Calculated properties

When ordered AlP0.25As0.5Sb0.25 (space group Pmm2) is calculated with GFN1-xTB (tight binding), the cell volume per atom is 22.3 Å^3/atom.

When Cr3NaN (space group P-4m2) is calculated with PET-OMat-S (machine-learned potential) (remark: doubtful), the cell volume per atom is 12.3 Å^3/atom.

We ran AM05 on TaMoC2 (space group P4/mmm) (-1% uniaxial strain along [110]) and found that its cell volume per atom is 10.5 Å^3/atom.

We ran PBE+D3(BJ) on ordered SnS1.5Se0.5 (space group P21/m) (-2.25% biaxial strain in the (001) plane) and found that its cell volume per atom is 22.7 Å^3/atom.

When MnCo2NiAl4 (space group Cmmm) is calculated with DFT (PBEsol), the cell volume per atom is 11.7 Å^3/atom.

When TiGeSi (space group Fdd2) (at 3 GPa) is calculated with PET-OMAD-S (machine-learned potential), the cell volume per atom is 14.3 Å^3/atom.

When ordered W0.5Mo0.5S1.5Te0.5 (space group P3m1) (+3% biaxial strain in the (0001) plane) is calculated with PBE+D3(BJ), the cell volume per atom is 19.7 Å^3/atom.

When HfSiO4 (I41/amd) at ambient pressure is measured, the volume is 10.73 Å³/atom (diffraction). When hafnium silicate (HfSiO4) (space group I41md) (at 10 GPa) is calculated with PET-OMAD-S+D3(BJ) (machine-learned potential), the cell volume per atom is 9.6 Å^3/atom.

We ran PET-OMat-S (machine-learned potential) on RuNi3Si8 (space group C2/m) (at 4.5 GPa) and found that its cell volume per atom is 13.4 Å^3/atom.

As measured, Sc2O3 (Ia-3) at ambient pressure has a volume of 11.96 Å³/atom (diffraction). When Sc2O3 (space group R-3c) (at 4 GPa) is calculated with DFT (PBEsol), the cell volume per atom is 11.3 Å^3/atom.

When La2O2Te (I4/mmm) is measured, the volume is 22.13 Å³/atom (diffraction). When lanthanum oxytelluride (La2O2Te) (space group I4/mmm) is calculated with PET-OMat-S (machine-learned potential), the cell volume per atom is 22.6 Å^3/atom.

When ZrMoN2 (space group P-3m1) is calculated with SevenNet-l3i5 (machine-learned potential), the cell volume per atom is 11.4 Å^3/atom.

We ran PET-OMat-S (machine-learned potential) on gamma′-Cu3Al (-0.5% biaxial strain in the (010) plane) and found that its cell volume per atom is 12.3 Å^3/atom.

We ran DFT (PBEsol) on Pb6SSe3Te2 (space group Pm) (-1.5% uniaxial strain along [001]) and found that its cell volume per atom is 29.4 Å^3/atom.

When SnHg2Se2Te (space group Immm) is calculated with MACE-MPA-0 (machine-learned potential), the cell volume per atom is 27.0 Å^3/atom.

We ran PET-OMat-S (machine-learned potential) on Nb3VC2N2 (space group Cm) (-1% uniaxial strain along [001]) and found that its cell volume per atom is 10.8 Å^3/atom.